SrInCuS₃ in Cmcm, using the SrYCuS₃ cell parameters; HSE06 hybrid DFT; computed smallest direct gap: 1.440 eV
Rb2GeF2Cl4 in I4/mmm; HSE06 hybrid DFT; computed smallest direct gap: 4.555 eV
enargite-type Cu₃PS₄, biaxial ε∥ = -1.5%, (010) plane; B3PW91; computed smallest direct gap: 2.771 eV
Y2SSe2 in Immm; MS2; computed smallest direct gap: 1.879 eV
KNa₂Au₃P₂ in R-3m; AM05; computed smallest direct gap: 0.727 eV
Al₃N₂As in I-4m2; HISS (remark: doubtful); computed smallest direct gap: 1.364 eV
BeTe in P-3m1; DD-RSH-CAM; computed smallest direct gap: 3.570 eV; vs experiment: BeTe (F-43m): smallest direct gap = 4.1 eV (298 K)
Ga4SnSb2Te in I-42m, at 2 GPa; MS0; computed smallest direct gap: 0.309 eV
GaAl₅P₃As₃ in Pmm2, using the GaAl₅P₃Sb₃ cell parameters; r2SCAN meta-GGA; computed smallest direct gap: 1.634 eV
In₃Al₃P₂As₄ in P3m1; B1WC; computed smallest direct gap: 1.514 eV
AgIrS₂ in R-3m; HSE06 hybrid DFT; computed smallest direct gap: 1.478 eV; hole mass (harmonic mean over directions): 1.213 m_e
MgMoN2 in P63/mmc, +6.75% shear strain between [0001] and [11-20]; DFT-LDA; computed smallest direct gap: 1.500 eV
ScNbO4 in C2/m, +1.6% biaxial strain in the (001) plane; r²SCAN+D3(BJ)-ATM; computed smallest direct gap: 4.170 eV; vs experiment: ScNbO4 (P2/c): optical gap = 4.8 eV (from a fit with excitons, not a Tauc plot, at room temperature, by diffuse reflectance, on a powder)
Sn₃S₄Se₂ in C2/m, uniaxially strained by -4.5% along [010]; HSE12; computed smallest direct gap: 2.011 eV
MgB₂C₂ in Pnnm, P = 10 GPa; HSE06 hybrid DFT; computed smallest direct gap: 2.613 eV
GaO in I4/mmm; optB88-vdW; computed smallest direct gap: 1.096 eV